First-principles data

Q: What does r2SCAN meta-GGA give for SrIr$_2$P$_2$ in P3$_2$21, No. 154?
A: The rms displacement along one axis at 0 K (Sr) is 0.040 Å, the rms displacement along one axis at 0 K (Ir) is 0.028 Å and the rms displacement along one axis at 0 K (P) is 0.042 Å.

Q: What does r2SCAN meta-GGA give for MnP-type NiSi in Pnma, No. 62?
A: The highest mode slope is 3.3 cm-1/GPa, the highest mode Gruneisen parameter is 1.43, the least Gruneisen parameter of modes from 50 cm-1 is 1.12 and the bulk modulus is 178 GPa.
Experiment gives it a bulk modulus of 165 GPa (powder, 300 K, synchrotron X-ray diffraction in a diamond anvil cell).

Task: estimate the r²SCAN+rVV10 result for Sc$_3$AsTe$_3$ in P6$_3$/m, No. 176 (T = 300 K).
Answer: median speed (heat carriers along the worst direction) 1.5 km/s and median lifetime (heat carriers along the worst direction) 28 ps

Task: estimate the HSE06+SOC result for holes in C6H12O14P2Zn in P-1 (remark: The holes are so heavy that they may hop rather than move in bands, which the calculation assumes).
Answer: Seebeck coefficient at 600 K (doping 1e+18 per cm³) 779 μV/K, Seebeck coefficient at 600 K (doping 1e+19 per cm³) 580 μV/K, Seebeck coefficient at 600 K (doping 1e+20 per cm³) 382 μV/K and Seebeck coefficient at 600 K (doping 1e+21 per cm³) 183 μV/K

Task: estimate the r2SCAN meta-GGA result for Zn$_2$InPN$_4$ in Pmn2$_1$, No. 31.
Answer: highest phonon frequency 959 cm-1, highest longitudinal phonon frequency at gamma 959 cm-1, mean phonon frequency 435 cm-1, Debye temperature of the mean phonon frequency 835 K, widest phonon gap 157 cm-1 and zero point energy 81.0 meV/atom

Q: What does r²SCAN+SOC give for holes in Ag$_2$GeO$_3$ in Cmc2$_1$, No. 36 (remark: The undoped crystal's own electrons and holes change the coefficient by 10 μV/K or more up to 10¹⁸ per cm³ at 300 K, up to 10²⁰ at 600 K and up to 10²⁰ at 900 K, and the second set's often at heavier doping and lower temperature too. Those values, of which some even have their sign reversed, hang on the gap, and on giving electrons and holes the same relaxation time. r2SCAN usually makes a gap too narrow. HSE06 gives these bands a gap of 1.18 eV)?
A: The highest power factor over relaxation time (300 K) is 9.4 ×10¹⁰ W/(m K² s), the highest power factor over relaxation time (600 K) is 25 ×10¹⁰ W/(m K² s) and the highest power factor over relaxation time (900 K) is 31 ×10¹⁰ W/(m K² s).

Task: estimate the r²SCAN+SOC result for electrons in Hf2TiO6 in P42/mnm.
Answer: Seebeck coefficient at 900 K (doping 1e+18 per cm³) -878 μV/K, Seebeck coefficient at 900 K (doping 1e+19 per cm³) -679 μV/K, Seebeck coefficient at 900 K (doping 1e+20 per cm³) -481 μV/K and Seebeck coefficient at 900 K (doping 1e+21 per cm³) -281 μV/K

Q: What does r2SCAN meta-GGA give for NdAl3(BO3)4 in R32?
A: The powder d is 1.39 pm/V, the largest d with pump and harmonic polarised alike is 2.01 pm/V and the Miller ratio is 0.145 pm/V.

Task: estimate the r2SCAN meta-GGA result for BaGa$_2$O$_4$ in Cc, No. 9 (T = 300 K).
Answer: frequency below which heat is carried (50%) 38 cm-1 and frequency below which heat is carried (90%) 161 cm-1

Q: What does r2SCAN meta-GGA give for MgGe(BO$_3$)$_2$ in R$\bar{3}$, No. 148 (remark: without LO-TO splitting)?
A: The top optical phonon is 1251 cm⁻¹.

Task: estimate the r2SCAN meta-GGA result for ThTi$_2$O$_6$ in C2/c, No. 15 (T = 600 K).
Answer: lattice thermal conductivity within one 100 nm grain (a) 1.8 W/(m K), lattice thermal conductivity within one 100 nm grain (b) 2.2 W/(m K) and lattice thermal conductivity within one 100 nm grain (c) 2.8 W/(m K)

Q: What does r²SCAN+rVV10 give for AuF$_2$ in Cmce, No. 64?
A: The mean on site force constant (Au) is 244 N/m and the mean on site force constant (F) is 90 N/m.